First-principles data

Task: estimate the PBE+D4+U result for zinc-blende ZnS in F-43m.
Answer: hole mass (harmonic mean over directions) 0.406 m_e
When ZnS (F-43m) is measured, the hole mass is 0.59 m_e (zincblende, 300 K).

Q: What does PBEsol give for AlScIn2N4 in I-4m2 (remark: doubtful)?
A: The mean electron effective mass is 0.16 m_e.

Q: What does PW91 give for Fe3Ag in Pm-3m?
A: The density of states within about 0.4 eV of the Fermi level is 0.983 states/eV per atom, the spin polarisation near the Fermi level is -47.86 % and the largest spin moment on one atom is 2.498 μB.

Task: estimate the PBEsol result for ScTiN2 in P4/mmm.
Answer: bulk modulus 253 GPa

Task: estimate the PET-MAD-S 1.6 (machine-learned potential) result for RhIrAgCu in P3m1.
Answer: shear modulus (Hill average) 80.06 GPa, Young's modulus (Hill average) 208.1 GPa, elastic constant C11 330.1 GPa, elastic constant C12 124.4 GPa, elastic constant C13 94.12 GPa and elastic constant C33 282.0 GPa

Task: estimate the PBEsol result for hcp Re in P6_3/mmc.
Answer: lattice constant a 2.750 Å, lattice constant c 4.444 Å, density 21.24 g/cm³ and mean distance to the nearest neighbour 2.731 Å
Measurements on it find a = 2.76, c = 4.458 Å (powder X-ray diffraction) and a density of 21.02 g/cm³ (given as specific gravity).

Q: What does PET-OMAD-S (machine-learned potential) give for rock-salt LaS in Fm-3m?
A: The bulk modulus is 102 GPa.
When it is measured, the bulk modulus is 83 GPa (fcc).

Q: What does PBE give for Ca3BN3 in P4/mmm?
A: The volume is 14.9 Å³/atom.
When it is measured, the volume is 14.78 Å³/atom (diffraction).

Q: What does PBEsol give for tetragonal CsO2 (ε_biax = +3% in the (110) plane)?
A: The volume is 23.4 Å³/atom.
In the lab, unstrained CsO2 (I4/mmm) shows a volume of 24.55 Å³/atom (diffraction).

Task: estimate the PBE+D3(BJ) result for cuprite (Cu2O) (ε_[001] = +0.5%, uniaxial) (remark: without LO-TO splitting).
Answer: highest zone-center phonon frequency 641 cm-1
In the lab, unstrained Cu2O (Pn-3m) shows a highest zone-centre phonon of 79 meV (Γ4- (Γ15-) mode).

Task: estimate the PET-OMat-S (machine-learned potential) result for hexagonal LaCl3 (ε_biax = -3% in the (0001) plane).
Answer: energy relative to the unstrained cell 6.762 meV/atom and mean in-plane stress, positive in tension -1.337 GPa

Task: estimate the HSE06 result for rutile ZnF2 in P4_2/mnm (P = 8 GPa).
Answer: calculated band gap 6.15 eV
Measurements on ZnF2 (P42/mnm) at ambient pressure find a band gap of 7.0 eV.

Q: What does PBE give for Ni3Si in Pm-3m (ε_[111] = +0.8%, uniaxial)?
A: The volume is 10.8 Å³/atom.

Q: What does GLLB-SC give for AgAlTe2 in I-42d?
A: The calculated smallest direct gap is 2.281 eV.
In the lab, AgAlTe2 (I-42d) shows a band gap of 2.27 eV (300 K, room-temperature measurement quoted from Tell et al.).

Task: estimate the PBEsol result for B2 YZn.
Answer: lattice constant a 3.521 Å, density 5.867 g/cm³ and mean distance to the nearest neighbour 3.050 Å
Measurements on YZn (Pm-3m) find a = 3.577 Å (CsCl type, 298 K).

Task: estimate the PET-OMAD-S (machine-learned potential) result for rock-salt ZrN.
Answer: shear modulus (Hill average) 134.1 GPa, Young's modulus (Hill average) 339.1 GPa, elastic constant C11 530.4 GPa, elastic constant C12 94.76 GPa, elastic constant C44 95.86 GPa and highest zone-centre vibration of the computed cell 501.6 cm⁻¹
Measurements on it find a shear modulus of 153 GPa (rock salt, average shear modulus), a Young's modulus of 510 GPa (fcc), a C11 of 471 GPa (rock salt), a C12 of 88 GPa (295 K, neutron scattering) and a C44 of 138 GPa (rock salt).